First-principles data

| formula | space group | case | experimental value | theory | result |
|---|---|---|---|---|---|
| trigonal Cd3K2BH4 | P3 | - | - | r²SCAN+rVV10 | density ρ 3.36 g/cm3; energy relative to competing phases 54 meV atom⁻¹; E_coh 2.41 eV/atom; density of states at the Fermi energy 0.12 per eV per atom |
| hexagonal ZrIn2Si3O9 | P6_3/m | - | - | r²SCAN, averaged at 300 K | avg. mh* 1.23 m_0 |
| tetragonal SnInCuSe4 | I-4 | - | - | HSE06 | calculated direct gap Eg^dir 1.27 eV |
| tetragonal Co4YCaB4 | P4/mmm | - | - | r2SCAN | bandwidth of hyperbolic dispersion 0.00 eV; CIELAB chroma 8; L* colour parameter 71; red–green coordinate a* -1; b* component in CIE L*a*b* color space 8; minimum plasma frequency over polarization directions 2.98 eV |
| alpha-cristobalite GeO2 | P41212 | temperature: 300 | GeO2 (P42/mnm): thermal conductivity = 52.9 W/(m K) (film, 1100 nm, along c, 300 K, time-domain thermoreflectance) | Boltzmann equation in r²SCAN | average κL at room temperature (BTE, r2SCAN) 6.76 W/m·K |
| tetragonal Al4CS4 | I-4 | - | - | PBEsol, Reuss's bound at 300 K | PBEsol-calculated K_Reuss at room temperature 63.8 GPa |
| monoclinic Sn6SiF16 | C2/c | - | - | HSE06 | calculated electronic band gap 4.8 eV |
| half-Heusler TaFeSb | F-43m | - | - | r2SCAN | hole effective mass in the heaviest direction 0.99 m_0; vertical energy spacing from the valence band edge to the next band below 0.00 eV; closest approach in energy of the next band to the lowest conduction band in the vicinity of the CBM 0.27 eV; smallest separation ΔE_min to the next band for near-edge hole states 0.00 eV |
| Hg2HfCl6 | C2/m | - | - | r²SCAN+rVV10 | magnetic moment 0.0 Bohr magnetons per atom |
| monoclinic Ti2Na2O5 | C2/m | - | Ti2Na2O5 (orthorhombic): density = 3.42 g/cm³ | r2SCAN | density ρ 3.03 g/cm3; energy relative to competing phases 56 meV atom⁻¹; E_coh 5.72 eV/atom |
| Y3Rh | Pnma | - | - | r²SCAN+D4, from the Fermi surface | mean intraband plasma frequency 1.92 eV |
| BaSn2As2 | R-3m | temperature: 600, doping: 20 | - | r2SCAN | electron conductivity effective mass m*c (n = 10²⁰ cm⁻³, T = 600 K) 0.33 m_0; complexity factor (n-type, 10²⁰ carriers/cm³, 600 K) 2.7; peak thermoelectric power factor (PF) for electrons along the most favorable axis at 600 K with a constant relaxation time of 10 fs 29.3 μW/(cm K²); n-type power factor anisotropy at 600 K (best-axis peak over worst-axis value at the same doping) 2.0; Nv*K* for holes (p = 10²⁰ cm⁻³, T = 600 K) 2.2; ratio of the maximum p-type power factor along the best axis to the worst-axis power factor at the same carrier concentration and 600 K 1.8 |
| rhombohedral Na6As | R-3m | - | - | PBEsol | density ρ 1.83 g/cm3; density of states at the Fermi energy 0.29 per eV per atom |
| triclinic Zn6Ge3Se5S7 | P1 | - | - | r²SCAN with independent particles and HSE06's gap, at 589 nm | birefringence Δn at 589 nm for a photon energy below the direct gap 0.034; n at 589 nm (for ħω < direct Eg) 2.67 |
| pyrostilpnite Ag3SbS3 | - | - | - | r²SCAN, averaged at 300 K | avg. mh* 1.39 m_0 |
| tetragonal ordered Na2.5Li0.5Bi | P4/mmm | - | - | r²SCAN+rVV10 | magnetic moment 0.0 Bohr magnetons per atom |